First-principles data

[DFT (PBEsol)] CaNi₅ (space group #191): net magnetization = 0.37 μ_B/atom
[DFT (PBEsol)] Bi₂FeNiO₆ (space group #146): net magnetization = 0.40 μ_B/atom
[AM05] NiO (space group #166), +3% biaxial strain in the (0001) plane: net magnetization = 0.00 μ_B/atom
[HSEsol] AgCrS₂ (space group #160), spins ferromagnetic: net magnetization = 0.75 μ_B/atom
[DFT (PBE)] NaCu₃F₇ (space group #15), -3% biaxial strain in the (010) plane (remark: doubtful): net magnetization = 0.09 μ_B/atom
[PBE+U] V₂Cr₂O₃F₉ (space group #5): net magnetization = 0.44 μ_B/atom
[DFT (r2SCAN)] CrNiSe₂ (space group #164), at 5 GPa: net magnetization = 0.50 μ_B/atom
[DFT (r2SCAN)] Heusler VMn₂Al (space group #225) (remark: doubtful): net magnetization = 1.04 μ_B/atom; vs experiment: net moment = 0.485 μB/atom (at 5 K, by magnetisation measurements)
[DFT (r2SCAN)] Sr4Mn2TlO9 (space group Fmm2): net magnetization = 0.44 μ_B/atom
[DFT (PBE)] CrTiNbN₃ (space group #164), P-3m1 order with 33% unlike pairs: net magnetization = 0.39 μ_B/atom
[DFT (r2SCAN)] Fe₂Co₂Ni (space group #160): net magnetization = 1.92 μ_B/atom
[PBE+U] EuFe₄Co₅Ge₄ (space group #140): net magnetization = 0.53 μ_B/atom